Calculated properties

- FrBiF6 (space group R-3): PBEsol volume per atom 20 Å3/atom
- PbGeTeO₆ (space group P312, #149): a calculation of effective masses (r2SCAN on HSE06's structure, without spin-orbit coupling) mh* along the lightest direction 0.45 m0, maximum eigenvalue of the hole effective-mass tensor 0.97 m0, splitting between the top two valence bands at the VBM 1.42 eV, closest approach in energy of the next band to the lowest conduction band in the vicinity of the CBM 2.54 eV, smallest energy separation to the next band among states near the valence band maximum 1.27 eV
- La2O3 (space group P63/mmc): a learned potential, harmonic, on a structure that the potential relaxed and DFT didn't minimum optical mode frequency at Γ from a machine-learning force field (MLFF, imaginary modes negative) -20 cm-1, highest Γ-point phonon frequency without LO-TO splitting (machine-learning potential) 538 cm-1, MLIP-predicted frequency of the softest cell-doubling mode (negative for an unstable mode) -15 cm-1, wavenumber of the largest imaginary mode from a machine-learned force field (written as negative, 0 if absent) -20 cm-1, maximum phonon frequency (machine-learning potential) 564 cm-1 [experiment: La2O3 (P-3m1): highest zone-centre phonon = 408 cm⁻¹ (single crystal, Raman spectroscopy)]
- Ba2AuHgSb2 (space group P-6m2): r2SCAN+rVV10 volume per atom 32 Å3/atom
- WSi2As2P2 (space group R3m): r2SCAN+rVV10 with independent particles and HSE06's gap, at long wavelengths zero-frequency birefringence at the independent-particle level 0.737, static refractive index in the independent-particle approximation 3.81
- IrLi₂Si (space group F4̄3m, #216): r2SCAN minimum over directions of the r2SCAN phonon-limited resistivity ρ at room temperature 9.00 μΩ·cm, resistivity anisotropy ρ_max/ρ_min (r2SCAN) 1, phonon-limited resistivity at 77 K from the Ziman formula (r2SCAN) 1.36 μΩ·cm, phonon-limited temperature coefficient of resistivity α (r2SCAN, 300 K) 0.39 % per K, Drude relaxation time at room temperature (r2SCAN) 10.0 fs, Drude plasma frequency calculated with r2SCAN 7.37 eV
- NbLaBa₂O₆ (space group C2/m, #12): r2SCAN density 6.18 g/cm³, cohesive energy per atom 6.44 eV atom⁻¹
- rubidium tin bromide (space group Pmc2₁, #26): r2SCAN+rVV10, averaged at 300 K ⟨mh*⟩ 0.27 m0
- PtK₂Se₂ (space group Immm, #71): evGW0 from PBE evGW0 direct band gap 2.98 eV
- GeO2 (space group P41212): r2SCAN+rVV10 formation energy from the elements -1.8 eV atom⁻¹ [experiment: GeO2 (hexagonal, P3121): formation enthalpy = -558.35 kJ/mol (298 K)]
- A15 Ti3Hg (space group Pm-3n): anisotropic Eliashberg theory in PBEsol critical temperature within the anisotropic Migdal–Eliashberg formalism 0.0 K
- Lu₂RbO₂F₃ (space group Cmmm, #65): r2SCAN formation energy from the elements -3.8 eV atom⁻¹